Simulation summary

* 2H-tungsten diselenide: rev-vdW-DF2 volume 21 Å³ per atom [experimental value: volume 20.26 Å³/atom (diffraction)]
* Fe2PI (No. 166): PBEsol net moment 0.5 μB per atom